Computed values

formula  space group  method  result  lab value
Mn₂PdAl₃  P4/mmm, no. 123  r²SCAN  elastic constant (C11) 183 GPa; elastic constant (C12) 39.8 GPa; elastic constant (C13) 88.2 GPa; elastic constant (C33) 139 GPa; elastic constant (C44) 111 GPa; elastic constant (C66) 83.2 GPa  -
FeZnAl₂  P4/mmm, no. 123  r²SCAN  electrons per atom (filled shells, Fe 3d) 7.1; band centre from the Fermi level (filled shells, Fe 3d) -1.99 eV; electrons per atom (filled shells, Zn 3d) 9.9; band centre from the Fermi level (filled shells, Zn 3d) -8.23 eV; electrons per atom (filled shells, Al 3p) 2.6; band centre from the Fermi level (filled shells, Al 3p) -4.50 eV  -
TiO₂  P3₁21, no. 152  r²SCAN  energy above hull 135 meV/atom; cohesive energy 6.65 eV/atom; density 2.46 g/cm³  TiO2 (rutile, P42/mnm): cohesive energy = 6.6 eV per atom, density = 4.23 g/cm³ (from specific gravity)
SrYCuS₃  P2₁/m, no. 11  r²SCAN  electron mass (along b) 0.33 m_e; electron mass (along a) 0.43 m_e; electron mass (normal to the ab plane) 23 m_e  -
ordered Hf₀.₅Zr₀.₅As₀.₅P₀.₅  P6₃mc, no. 186  r²SCAN  states at the Fermi level per eV per atom of its element (Hf 5d) 0.39; states at the Fermi level per eV per atom of its element (Zr 4d) 0.49; states at the Fermi level per eV per atom of its element (As 4s) 0.005; states at the Fermi level per eV per atom of its element (As 4p) 0.041; states at the Fermi level per eV per atom of its element (P 3p) 0.030  -
Sr2ThF8  I4/mmm  r²SCAN  distance to the next valence band 0.17 eV  -
KGdW₂O₈  C2/c, no. 15  r²SCAN  formation energy -2.75 eV per atom  -
In₂NpBr₃F₃  Imm2, no. 44  r²SCAN  net magnetic moment 0.00 μB per atom  -
Ba₂Au₂BiSb  P6̄m2, no. 187  r²SCAN+rVV10  electrons per atom (filled shells, Bi 6p) 4.4; band centre from the Fermi level (filled shells, Bi 6p) -2.65 eV; electrons per atom (filled shells, Sb 5s) 1.8; band centre from the Fermi level (filled shells, Sb 5s) -9.70 eV; electrons per atom (filled shells, Sb 5p) 4.4; band centre from the Fermi level (filled shells, Sb 5p) -2.78 eV  -
ZrTaP  Pnma, no. 62  r²SCAN  interband ε2 (0.5 eV) 64; interband ε2 (0.75 eV) 42; interband ε2 (1 eV) 36; interband ε2 (1.25 eV) 30; interband ε2 (1.5 eV) 26; interband ε2 (2 eV) 24  -
V₅O₆(BO₃)  Cmc2₁, no. 36  r²SCAN+U  volume 13.0 Å³ per atom  -
Zr2TiSn  P4/mmm  r²SCAN  largest spin moment within a sphere 1.43 μB  -
Rb₈Ga₅H₁₅  Fd3̄, no. 203  r²SCAN  nearest neighbours (Ga–H) 1.63 Å; nearest neighbours (Ga–Ga) 2.46 Å; nearest neighbours (Rb–H) 2.85 Å  -
Ba₂In₂Bi₂P  C2/m, no. 12  r²SCAN+rVV10  formation energy -0.74 eV per atom  -
AcUZrS₆  P3̄1c, no. 163  r²SCAN+rVV10  mean Bader charge (Ac) 2.19 e; mean Bader charge (U) 2.20 e; mean Bader charge (Zr) 2.22 e; mean Bader charge (S) -1.10 e  -
Sc₅CuAu₄  P4/mmm, no. 123  r²SCAN  volume 18.9 Å³ per atom  -
CsUP3O11  P21/c  r²SCAN  volume 15.7 Å³ per atom  volume = 15.26 Å³/atom (diffraction)
Ca₂MgRh₄Sb₃  P4̄m2, no. 115  r²SCAN  calculated band gap 0.00 eV  -
Mo₃Mn  Pm3̄n, no. 223  r²SCAN  reflectance (450 nm) 62 %; reflectance (550 nm) 64 %; reflectance (633 nm) 67 %; reflectance (650 nm) 67 %  -
Cu2S2O7  C2/c  r²SCAN  volume 13.5 Å³ per atom  -
IrF₄  P2₁2₁2₁, no. 19  r²SCAN  mean spins with what they induce (Ir) 1 μB  -
Hf₂CuC  Cmcm, no. 63  r²SCAN  mean Bader basin volume (Hf) 13.8 Å³; mean Bader basin volume (Cu) 18.5 Å³; mean Bader basin volume (C) 13.7 Å³  -
Li₂YPuTe₄  P2/m, no. 10  r²SCAN+rVV10  largest spin moment within a sphere 4.95 μB  -
YSc  Pmma  r²SCAN  site moments (Y) 0.34 μB; site moments (Sc) 0.51 μB  -
Fe₂P₃Se  Pm, no. 6  r²SCAN  shear modulus 128 GPa; Young's modulus 299 GPa; Poisson ratio 0.17; density 5.72 g/cm³; hydrostatic bulk modulus 143 GPa; universal anisotropy index 0.98  -
TiRhIr₂Al₄  R3̄m, no. 166  r²SCAN  volume 13.9 Å³ per atom  -
Hf2Pd3Cu4  C2/m  r²SCAN  unscreened plasma energy of free electrons 3.92 eV; least unscreened plasma energy over polarisations 3.55 eV; lowest plasmon 13.19 eV; sunlight absorbed by an opaque piece 47 %; daylight through a 10 nm film 23 %; width of hyperbolic range 0.00 eV  -
Sr₃MgZn  Cmcm, no. 63  r²SCAN  colour CIELAB (L*) 79; colour CIELAB (a*) 8; colour CIELAB (b*) 3; colour CIELAB (C*) 9  -
Pd6CuBi  P4/mmm  r²SCAN  states at the Fermi level per eV per atom of its element (Pd 4d) 0.78; states at the Fermi level per eV per atom of its element (Cu 3d) 0.25; states at the Fermi level per eV per atom of its element (Bi 6s) 0.078; states at the Fermi level per eV per atom of its element (Bi 6p) 0.22  -
Ag6Au5Bi  Cmmm  r²SCAN  states at Fermi level with spin-orbit coupling 0.31 per eV per atom  -
ZnFe₂V₃O₁₁  P1̄, no. 2  r²SCAN+U  formation energy -2.10 eV per atom  -
HfTiMo4  F-43m  r²SCAN  unscreened plasma energy of free electrons 5.03 eV; lowest plasmon 10.79 eV; sunlight absorbed by an opaque piece 36 %; daylight through a 10 nm film 11 %; mean interband ε2 from 800 to 2500 nm 39  -